Crystal & Symmetry & Case & Method & Remark & Highest zone-center phonon frequency [cm⁻¹] & experiment \\
\hline
NaGdRuH$_{6}$ & F-43m & - & SevenNet-0 (machine-learned potential) & without LO-TO splitting & 1826 & - \\
Pt$_{4}$NiHg & P4/mmm & - & MACE-MPA-0 (machine-learned potential) & without LO-TO splitting & 213 & - \\
C$_{8}$H$_{6}$O$_{4}$ & P-1 & at p = 1 GPa & rVV10 & without LO-TO splitting & 3175 & - \\
MoSi2C3 & Cmc21 & - & PET-OMat-S (machine-learned potential) & without LO-TO splitting & 825 & - \\
MoAl$_{4}$ & I4/m & - & HSE & without LO-TO splitting & 388 & - \\
Ru$_{2}$CoNi$_{2}$Al$_{3}$ & R3m & - & r²SCAN & without LO-TO splitting & 350 & - \\
GeC & P6$_{3}$/mmc & -1.2% strain applied along the [0001] axis & r²SCAN+rVV10 & without LO-TO splitting & 868 & - \\
Gd$_{4}$PtHg$_{2}$Ga & Pmmm & - & HSE & without LO-TO splitting & 149 & - \\
LaCoSn & P4/nmm & - & MACE-MPA-0 (machine-learned potential) & without LO-TO splitting & 160 & - \\
Sr$_{2}$Zr$_{3}$O$_{8}$ & C2/m & - & r²SCAN+D3(BJ)-ATM & without LO-TO splitting & 651 & - \\
CuHg$_{2}$GaTe$_{4}$ & I-42m & - & PET-OMat-S (machine-learned potential) & without LO-TO splitting & 177 & - \\
Y$_{3}$TiAl$_{2}$O$_{9}$ & P-3m1 & - & MACE-MPA-0 (machine-learned potential) & without LO-TO splitting & 832 & - \\
MgIrRuMnC & Pmmm & - & GGA-PBEsol & not the ground state; without LO-TO splitting & 599 & - \\
Bi$_{2}$S$_{2}$Te & Immm & - & rev-vdW-DF2 & without LO-TO splitting & 202 & - \\
BaPdAgGa & R3m & - & SevenNet-0 (machine-learned potential) & without LO-TO splitting & 155 & - \\
In$_{2}$PAs & P4/mmm & - & PET-MAD-S 1.6 (machine-learned potential) & without LO-TO splitting & 212 & - \\
Ba2 Mo1 O6 Ti1 & Fm$\bar{3}$m, #225 & - & MACE-MPA-0 (machine-learned potential) & without LO-TO splitting & 687 & - \\
C$_{2}$H$_{6}$O$_{6}$ & P2$_{1}$/c & at p = 1.5 GPa & rVV10 & without LO-TO splitting & 3007 & C2H6O6 (P21/c) at ambient pressure: highest zone-centre phonon 3498 cm⁻¹ (295 K, polarized infrared reflectance) \\
ZrNbSi$_{2}$Sb$_{2}$ & P4mm & - & GGA-PBEsol & without LO-TO splitting & 338 & - \\
C$_{10}$H$_{18}$Br$_{2}$N$_{4}$S$_{2}$Sn & P-1 & at p = 1.5 GPa & rVV10 & doubtful: the cells may differ in a second way, such as a distortion that only some of them made, so their differences needn't come from the stated change; without LO-TO splitting & 3318 & - \\
La$_{2}$ZnPtO$_{6}$ & C2/m & - & MACE-MPA-0 (machine-learned potential) & without LO-TO splitting & 594 & - \\
RhAg$_{6}$ & I4/mmm & - & PET-OMat-S (machine-learned potential) & without LO-TO splitting & 185 & - \\
C$_{2}$N$_{2}$O$_{6}$S$_{2}$ & C2/c & at p = 6 GPa & r²SCAN+D3(BJ) & without LO-TO splitting & 1744 & - \\
Cd$_{2}$InSbO$_{6}$ & R3 & - & SevenNet-0+D3(BJ) (machine-learned potential) & without LO-TO splitting & 662 & - \\